Computed values

CsH₂PO₄ in P2₁/m, -3% uniaxial strain along [001] by PBEsol (remark: without LO-TO splitting) → top optical phonon 2507 cm⁻¹ [experiment: unstrained CsH2PO4 (P21): highest zone-centre phonon 2680 cm⁻¹ (80 K, Raman)]
AgGaSeTe in P-6m2 by PBE+D3(BJ) (remark: without LO-TO splitting) → top optical phonon 266 cm⁻¹
lonsdaleite (C) in P6₃/mmc by MACE-MPA-0 (machine-learned potential) (remark: without LO-TO splitting) → top optical phonon 1233 cm⁻¹ [experiment: C (diamond, Fd-3m): highest zone-centre phonon 1332.3 cm⁻¹ (Raman)]
hexagonal LaBr₃, +2.4% biaxial strain in the (0001) plane, other dimensions held by PBEsol (remark: without LO-TO splitting) → top optical phonon 148 cm⁻¹
MnFeNi₆ in P4/mmm by MEAM (force field) (remark: without LO-TO splitting) → top optical phonon 313 cm⁻¹
C15 Be₂Ta by r²SCAN+SOC (remark: without LO-TO splitting) → top optical phonon 659 cm⁻¹
GeS in R3m by r²SCAN (remark: doubtful: it relaxed to a cell whose proportions differ from the given one's by over 8%; without LO-TO splitting) → top optical phonon 264 cm⁻¹
ReSTe in R3m by LDA (remark: without LO-TO splitting) → top optical phonon 385 cm⁻¹
SrAgAs in P6₃/mmc by MACE-MPA-0 (machine-learned potential) (remark: without LO-TO splitting) → top optical phonon 167 cm⁻¹
Zn4CuGaO6 in P2/m by SevenNet-l3i5 (machine-learned potential) (remark: without LO-TO splitting) → top optical phonon 543 cm⁻¹
rutile MgF2 in P42/mnm by PBE (remark: without LO-TO splitting) → top optical phonon 494 cm⁻¹ [experiment: highest zone-centre phonon 511.2 cm⁻¹ (rutile, single crystal, 300 K, Raman spectroscopy)]
ordered W₀.₅Mo₀.₅O₃ in Fm-3m by PET-OMat-S (machine-learned potential) (remark: without LO-TO splitting) → top optical phonon 963 cm⁻¹
CdMnS2 in P3m1 by PBEsol (remark: not the ground state; without LO-TO splitting) → top optical phonon 303 cm⁻¹
SnSc₂Te₄, nanosheet by PET-OMat-S (machine-learned potential) (remark: without LO-TO splitting) → top optical phonon 238 cm⁻¹
HfIn in Pm-3m by PBEsol (remark: without LO-TO splitting) → top optical phonon 149 cm⁻¹
OsFeNi₆ in C2/m by MACE-MPA-0 (machine-learned potential) (remark: without LO-TO splitting) → top optical phonon 247 cm⁻¹